lanthanum palladium gallium silicide (LaPdGa$_{2}$Si) (Imm2) by HSE06 hybrid DFT => Debye temperature from elastic constants 330.1 K
barium bismuth sulfide (BaBi$_{2}$S$_{4}$) (Cmcm), at the lattice parameters of SrBi$_{2}$S$_{4}$ by HSE06 hybrid DFT => mean NN distance 2.771 Å, mean Ba-site bond distance (CN = 6) 3.121 Å
NbAuAl (P-6m2) by r2SCAN meta-GGA => heat of formation -0.29 eV atom⁻¹
cubic RbMgCl$_{3}$ by HSE06+BSE => binding energy of the lowest zero-momentum exciton 0.618 eV, energy of the lowest optically active exciton 5.396 eV, n$_{BSE}$(589 nm) 1.813
PbLaSbO$_{6}$ (P312), (11$\bar{2}$0)-plane biaxial strain: -1% by DD-RSH-CAM => calculated band gap E$_{g}$ 5.03 eV
Pb$_{2}$MgSSe$_{2}$ (P$\bar{3}$m1) by r2SCAN meta-GGA => unit-cell parameter a 4.142 Å, c-axis lattice parameter 10.31 Å, mass density 6.814 g/cm³, mean NN distance 2.884 Å
tin ditelluride (SnTe$_{2}$) (P2$_{1}$/c) by HSEsol+SOC => calculated E$_{g}$^dir 0.864 eV
silver cadmium indium sulfide (AgCd$_{2}$InS$_{4}$) (I$\bar{4}$2m) by r2SCAN+rVV10 => electron effective mass m* 0.14 m_e
calcium copper silicide (Ca$_{2}$Cu$_{3}$Si) (R$\bar{3}$m), at the lattice parameters of Ca$_{2}$Ir$_{3}$Si by GGA-PBEsol => bulk resistivity × MFP, c direction 11.40 10⁻¹⁶ Ω m²
titanium hafnium boride (TiHf$_{2}$B$_{6}$) (P6/mmm) by mBEEF => heat of formation -1.02 eV atom⁻¹
BiSc$_{2}$AsO$_{6}$ (R3m) by MACE-MPA-0 (machine-learned potential) => mean atomic volume 15.3 Å^3/atom
Hf4Pt3NiGe4 (R3m) by r2SCAN0 => calculated E$_{g}$^dir 2.559 eV
B11 CuTi, (110)-plane biaxial strain: +3% by DFT-LDA (remark: without LO-TO splitting) => maximum zone-center phonon frequency (no LO-TO splitting) 301 1/cm
iridium silicide (Ir$_{3}$Si$_{2}$) (P$\bar{3}$m1) by SCAN => mean atomic volume 13.6 Å^3/atom
Sn$_{2}$Pb$_{3}$SeTe$_{4}$ (R$\bar{3}$m), (11$\bar{2}$0) in-plane biaxial strain of +1.6%, no out-of-plane cell relaxation by HSE06 hybrid DFT => wavenumber of the lowest-lying optical phonon at the Brillouin zone centre (negative if imaginary) -44.44 1/cm
Ta3GaB3 (Imm2) by r2SCAN meta-GGA => mean atomic volume 12.2 Å^3/atom
baria (BaO) (P6$_{3}$/mmc), initial structure: wurtzite by rigid-ion Morse (force field) => relative energy (rocksalt phase = 0) 194.0 meV atom⁻¹
potassium selenide (KSe$_{8}$) (I4/mmm) by mBEEF => N(E) within ~0.2 eV of E$_{F}$ 0.563 states/eV per atom
W-Pt compound WPt$_{5}$ (P$\bar{6}$2m), external pressure of 1.5 GPa by r2SCAN meta-GGA => N(E) within ~0.2 eV of E$_{F}$ 1.029 states/eV per atom
Cd2Hg2ZnSe5 (R3m), +2.4% biaxial strain in the (10-10) plane by Stillinger-Weber (force field) => mean atomic volume 27.5 Å^3/atom
dilanthanum triselenide (La$_{2}$Se$_{3}$) (Pnma) by GGA-PBEsol => highest Γ-point phonon frequency of the simulation cell 200.0 1/cm
magnesium cadmium zinc oxide (Mg$_{4}$CdZnO$_{6}$) (P$\bar{3}$m1), uniaxial [0001] strain of -0.8% by GGA-PBEsol (remark: without LO-TO splitting) => maximum zone-center phonon frequency (no LO-TO splitting) 644 1/cm
B$_{3}$As$_{2}$Sb (I$\bar{4}$m2), external pressure of 2.5 GPa by GGA-PBEsol => calculated band gap E$_{g}$ 0.71 eV
PtTeO$_{4}$ (I$\bar{4}$) by optB86b-vdW (remark: doubtful: the gap is so narrow that the bands may be inverted) => direction-averaged hole mass m$_{h}$ (harmonic mean) 3.076 m_e
CaAg2GeS4 (I222) by LAK (remark: doubtful: it includes the strain energy of another functional's geometry) => heat of formation -0.86 eV atom⁻¹
ThSi2-type yttrium disilicide, (001)-plane biaxial strain: +1.5% by PET-OMat-S (machine-learned potential) => mean atomic volume 19.4 Å^3/atom; vs observed: unstrained YSi2 (P6/mmm): volume = 17.71 Å³/atom (diffraction)
ordered In$_{0.5}$Al$_{0.5}$Ag$_{3}$ (P4/mmm) by rMS-RPBEl => heat of formation -0.08 eV atom⁻¹
Ag2Al2Se2TeS (P1) by r2SCAN meta-GGA => mass density 4.862 g/cm³, mean NN distance 2.422 Å, unit-cell parameter a 5.926 Å, b 6.149 Å, c-axis lattice parameter 6.884 Å, average distance between Te and its 4 nearest neighbours 2.693 Å
cadmium(II) telluride (CdTe), uniaxial [110] strain of +1.6% by HSE06 hybrid DFT => wavenumber of the lowest-lying optical phonon at the Brillouin zone centre (negative if imaginary) 134.1 1/cm
tungstia (WO$_{3}$) (P$\bar{4}$2$_{1}$m), (001)-plane biaxial strain: +0.75% by MACE-MPA-0 (machine-learned potential) (remark: doubtful) => mean atomic volume 14.6 Å^3/atom; vs observed: unstrained WO3 (P21/c): volume = 13.24 Å³/atom (diffraction)
cobalt palladium nickel arsenide (Co$_{2}$PdNi$_{3}$As$_{3}$) (Amm2) by HSE06 hybrid DFT => mean atomic volume 12.2 Å^3/atom
GaNaGeSe$_{2}$S$_{2}$ (C2) by PET-OMAD-S (machine-learned potential) => polycrystalline shear modulus in the Voigt-Reuss-Hill approximation 10.47 GPa, E$_{VRH}$ 27.27 GPa, highest Γ-point phonon frequency of the simulation cell 377.4 1/cm, mixing enthalpy with respect to I$\bar{4}$ NaGaGeS$_{4}$ and I$\bar{4}$ NaGaGeSe$_{4}$ -2.665 meV atom⁻¹, ν (Hill average) 0.302, polycrystalline longitudinal sound velocity 3.204 km s⁻¹